First-principles data

Compound; Space group; Case; Method; Remark; Result; experimental value
AlB2P3; P3m1; +0.75% uniaxial strain along [0001]; DFT-PBEsol; -; minimum optical phonon frequency ω_min at the Γ point (imaginary modes negative) 111.6 cm⁻¹; -
SrAsH; P2₁/m; (010) plane strained biaxially by +0.8%; DFT-PBEsol; -; minimum optical phonon frequency ω_min at the Γ point (imaginary modes negative) 59.54 cm⁻¹; -
CdZn3Se2Te2; R3m; +1.5% uniaxial strain along [11-20]; DFT-PBEsol; -; minimum optical phonon frequency ω_min at the Γ point (imaginary modes negative) 27.16 cm⁻¹; -
CS₂; R3̄c; pressurized to 2 GPa; r2SCAN+D3(BJ); -; minimum optical phonon frequency ω_min at the Γ point (imaginary modes negative) 19.77 cm⁻¹; -
MgTiAuCu; F4̄3m; -; EAM (force field); -; minimum optical phonon frequency ω_min at the Γ point (imaginary modes negative) 122.6 cm⁻¹; -
In₇P₆As; R3m; -; PET-MAD-S 1.6 (machine-learned potential); -; "minimum optical phonon frequency ω_min at the Γ point (imaginary modes negative) 28.10 cm⁻¹; average lattice thermal conductivity at room temperature 33.96 W/(m K); phonon thermal conductivity perpendicular to the c-axis at room temperature 35.46 W/(m K); lattice thermal conductivity κ_L along c at room temperature 30.95 W/(m K); average κ_L at room temperature (isotopically pure) 34.09 W/(m K)"; -
BaZnAgSnGe; Imm2; -; PET-OMAD-S (machine-learned potential); -; minimum optical phonon frequency ω_min at the Γ point (imaginary modes negative) -27.66 cm⁻¹; -
ScAgCd2; Fm-3m; on the lattice of ScAgZn2; DFT (LDA); -; minimum optical phonon frequency ω_min at the Γ point (imaginary modes negative) 169.8 cm⁻¹; -
SrCa5P3At3; Cm; at 4.5 GPa; DFT-PBEsol; -; "minimum optical phonon frequency ω_min at the Γ point (imaginary modes negative) 59.44 cm⁻¹; relative permittivity ε_r (electronic contribution, averaged over directions) 7.155; polarization-averaged long-wavelength refractive index 2.675"; -
Ti2MoAl3; Cmmm; -; DFT-HSE06; -; minimum optical phonon frequency ω_min at the Γ point (imaginary modes negative) 183.1 cm⁻¹; -
Na3TeO3F3; R3; -; DFT-r2SCAN; -; minimum optical phonon frequency ω_min at the Γ point (imaginary modes negative) 132.8 cm⁻¹; -
Zn₃Ga₂Se₆; R3; uniaxial [0001] strain of +2%, laterally clamped; DFT-PBEsol; -; minimum optical phonon frequency ω_min at the Γ point (imaginary modes negative) 53.10 cm⁻¹; -
RbK₂TlBr₄; P2/m; (001) plane strained biaxially by +3.6%; DFT-r2SCAN; -; "minimum optical phonon frequency ω_min at the Γ point (imaginary modes negative) 28.95 cm⁻¹; relative permittivity ε_r (electronic contribution, averaged over directions) 2.799; polarization-averaged long-wavelength refractive index 1.673"; -
Nb₃SeTe₈; C2/m; -; rVV10; -; minimum optical phonon frequency ω_min at the Γ point (imaginary modes negative) -31.34 cm⁻¹; -
SrScZn₂Ga₂; P3̄m1; -; DFT (LDA); -; minimum optical phonon frequency ω_min at the Γ point (imaginary modes negative) 97.12 cm⁻¹; -
Rb2Li2ThO4; C2/m; -; SevenNet-l3i5 (machine-learned potential); -; minimum optical phonon frequency ω_min at the Γ point (imaginary modes negative) 53.24 cm⁻¹; -
YGa; Cmcm; at the lattice parameters of YSi; DFT-PBEsol; -; minimum optical phonon frequency ω_min at the Γ point (imaginary modes negative) 99.98 cm⁻¹; -
Pt2Mo-type VNi2; Immm; -0.8% biaxial strain in the (001) plane; DFT-PBEsol; -; minimum optical phonon frequency ω_min at the Γ point (imaginary modes negative) 196.7 cm⁻¹; -
NaAsF6; R-3; -; WC; -; minimum optical phonon frequency ω_min at the Γ point (imaginary modes negative) 105.8 cm⁻¹; -
SiGe₇; P4̄m2; pressurized to 2 GPa; DFT-PBEsol; -; minimum optical phonon frequency ω_min at the Γ point (imaginary modes negative) 63.80 cm⁻¹; -
MgS; P6₃mc; -; DFT-PBEsol; -; "minimum optical phonon frequency ω_min at the Γ point (imaginary modes negative) 43.43 cm⁻¹; average lattice thermal conductivity at room temperature 21.43 W/(m K); phonon thermal conductivity perpendicular to the c-axis at room temperature 23.54 W/(m K); lattice thermal conductivity κ_L along c at room temperature 17.21 W/(m K); average κ_L at room temperature (isotopically pure) 22.29 W/(m K)"; -
Fe₃Si; Fm3̄m; -2.4% uniaxial deformation along [110]; DFT-r2SCAN; -; minimum optical phonon frequency ω_min at the Γ point (imaginary modes negative) 234.7 cm⁻¹; -
ilmenite-type ZnSnO3; R-3; -; DFT-PBEsol; -; "minimum optical phonon frequency ω_min at the Γ point (imaginary modes negative) 115.2 cm⁻¹; average lattice thermal conductivity at room temperature 6.802 W/(m K); phonon thermal conductivity perpendicular to the c-axis at room temperature 7.208 W/(m K); lattice thermal conductivity κ_L along c at room temperature 5.990 W/(m K); average κ_L at room temperature (isotopically pure) 6.879 W/(m K)"; -
ZrHfNbN₃; P3m1; -; DFT-PBEsol; -; minimum optical phonon frequency ω_min at the Γ point (imaginary modes negative) 124.8 cm⁻¹; -
LuTi₂Mn₃; P4/mmm; -; DFT-PBEsol; -; minimum optical phonon frequency ω_min at the Γ point (imaginary modes negative) 75.26 cm⁻¹; -
Zn₄SSeTe₂; Cm; -; Stillinger-Weber (force field); -; minimum optical phonon frequency ω_min at the Γ point (imaginary modes negative) 78.92 cm⁻¹; -
Fe₂GaC; C2/m; -; PET-OMat-S (machine-learned potential); not the ground state; minimum optical phonon frequency ω_min at the Γ point (imaginary modes negative) 99.69 cm⁻¹; -
Zr₂TiZn; P4₂/mmc; -; DFT-PBEsol; -; "minimum optical phonon frequency ω_min at the Γ point (imaginary modes negative) 106.2 cm⁻¹; ab-plane electron-phonon resistivity at room temperature 42.66 μΩ cm; c-axis electron-phonon resistivity at room temperature 50.31 μΩ cm; electron-phonon coupling constant λ 0.512; electronic mean free path at room temperature 4.297 nm"; -
phenacite-type Ge₃N₄; -; pressurized to 15 GPa; r2SCAN+D3(BJ)-ATM; -; "minimum optical phonon frequency ω_min at the Γ point (imaginary modes negative) 94.31 cm⁻¹; relative permittivity ε_r (electronic contribution, averaged over directions) 4.559; polarization-averaged long-wavelength refractive index 2.135; birefringence Δn (n_e − n_o) 0.034"; Ge3N4 (Fd-3m) at ambient pressure: refractive index = 2.4 (Brillouin scattering combined with laser ultrasonics)
LuGa2N3; Imm2; -; DFT-HSE06; -; minimum optical phonon frequency ω_min at the Γ point (imaginary modes negative) 115.7 cm⁻¹; -
In₂Ga₃As₄Sb; Cm; at the lattice parameters of In₂Al₃As₄Sb; MACE-MPA-0 (machine-learned potential); -; minimum optical phonon frequency ω_min at the Γ point (imaginary modes negative) 47.33 cm⁻¹; -
Eu₃Bi₂; P3̄m1; -; DFT-PBEsol; -; minimum optical phonon frequency ω_min at the Γ point (imaginary modes negative) 48.63 cm⁻¹; -